DFT results

CaCuO$_2$ (space group Cmcm, No. 63), neutral missing Cu atom (v$_{\mathrm{Cu}}$), 32-atom host supercell by r2SCAN -> near-Fermi-level density of states (DOS, window half-width ≈ 0.4 eV) 0.135 states/eV per atom
MgZrPtPd (space group F$\bar{4}$3m, No. 216), (110) slab, 11.4 Å slab by r2SCAN -> workfunction 3.96 eV
ScHfAg (space group Pnma, No. 62), (001) slab, 18.1 Å slab by LDA -> near-Fermi-level density of states (DOS, window half-width ≈ 0.2 eV) 1.562 states/eV per atom
MnCo3 (space group R-3m), (0001) surface, 3.9 Å film by HSE06 -> calculated band gap E$_g$ 0.00 eV
rhodium (space group Fm$\bar{3}$m, No. 225), (001) slab, 17.0 Å slab by MEAM (force field) -> surface energy γ 2.91 J m-2
rock-salt lead selenide (space group Fm$\bar{3}$m, No. 225), Na-on-Pb substitution (Na$_{\mathrm{Pb}}$), 1/16 substitution by PBEsol -> energy of substitution -0.45 eV
InSb$_3$STe$_5$ (space group Cm, No. 8), sheet, 3L by r²SCAN+D4 (remark: doubtful) -> valence band maximum below the vacuum level 5.20 eV
In$_4$TiVF$_2$Cl$_8$ (space group I4/mmm, No. 139) by PBEsol -> largest atomic spin magnetic moment 2.144 μ_B, ΔE$_{mix}$ vs. P4/mmm In$_2$TiFCl$_4$ and P4/mmm In$_2$VFCl$_4$ -12.85 meV per atom
Cd$_5$Se$_3$Te$_2$ (space group I$\bar{4}$m2, No. 119), (100) slab, 4.4 Å slab by HISS -> calculated minimum direct band gap 2.830 eV [expt.: CdSe0.6Te0.4 (hexagonal, P63mc): band gap 1.55 eV (film, optical absorption)]
Ba$_2$GeTe$_2$F$_2$ (space group P$\bar{4}$m2, No. 115), neutral missing Ba atom (v$_{\mathrm{Ba}}$), 28-atom host supercell by r2SCAN -> calculated energy of the lowest unoccupied state relative to the highest occupied state 0.076 eV
NiCr2O4 (space group I41/amd), In substituting for Ni, 1 in 4 by r2SCAN -> near-Fermi-level density of states (DOS, window half-width ≈ 0.4 eV) 0.192 states/eV per atom, spin polarisation in the vicinity of the Fermi level -99.38 %, total spin moment m$_s$ of the cell 29 μ_B, largest atomic spin magnetic moment 2.604 μ_B
MgPdF$_6$ (space group R$\bar{3}$, No. 148), (10$\bar{1}$0) slab, 4.3 Å slab by PET-MAD-S 1.6+D3(BJ) (machine-learned potential) -> surface energy γ 0.98 J m-2